We ran r2SCAN meta-GGA on the (011) surface of Ni26Pt6Ge30BAs (Pm) (slab: large) and found that its adsorption energy of H2O by r2SCAN is -0.54 eV, its adsorption energy of NH3 by r2SCAN is -1.30 eV and its adsorption energy of H2O less that of NH3 by r2SCAN is 0.76 eV.
We ran r2SCAN meta-GGA on SrZnGe (P63/mmc) and found that its formation energy is -0.6 eV per atom.
We ran r2SCAN meta-GGA on a neutral iron vacancy in FeRh₂Cu (Fm-3m) and found that its change of the net moment by a vacancy is 3.41 μB.
When Sr₂(CN₂)F₂ (Cmce) is calculated with G0W0 from r2SCAN, the computed band gap by G0W0 is 6.41 eV.
When ZnS (P63mc) is measured, the volume is 19.81 Å³/atom (diffraction). We ran r2SCAN+rVV10 on wurtzite ZnS (P63mc) and found that its volume is 19 Å³ per atom.
When PdTi₈As₄Te₈ (R-3m) is calculated with r2SCAN meta-GGA, the shear modulus is 34 GPa and the Young's modulus is 87 GPa.
We ran r2SCAN meta-GGA on the (311) full-Heusler Co₂MnSb surface and found that its surface energy is 1.9 J/m².
When Hf₁₀Ta₂Be₄HgSi₈Te₄ (P2/m) is calculated with r2SCAN+rVV10, the formation energy is -0.7 eV per atom.
When ordered W₀.₅Mo₀.₅O₃ (P2₁/m) is calculated with r2SCAN+rVV10, the density is 6.35 g/cm³, the energy above competing phases is 51 meV/atom and the cohesive energy is 6.10 eV/atom.
When Sc5Ir3 (P63/mcm) is calculated with DFT (PBEsol), the formation energy is -0.8 eV per atom.
We ran r2SCAN meta-GGA on a neutral nitrogen vacancy in Al₂CmN₃ (Cmc2₁) (N-rich) and found that its formation energy is 4.5 eV.
We ran DFT (PBEsol) on BiRh₂Te₃ (Pc) and found that its formation energy is -0.4 eV per atom.
When Ho₆MnBi₂ (P-62m) is calculated with r2SCAN meta-GGA, the density is 9.58 g/cm³, the energy above competing phases is -53 meV/atom and the states at Fermi level is 0.34 per eV per atom.
When Ni6Ag3Zn2In13 (P3m1) is calculated with r2SCAN meta-GGA, the net magnetic moment is 0.0 μB per atom.
We ran r2SCAN meta-GGA on Mo₂ReSi₆ (I4/mmm) and found that its volume is 13 Å³ per atom.
When NaSc3Ga4Hf2N10 (R3m) is calculated with r2SCAN meta-GGA, the net magnetic moment is 0.0 μB per atom.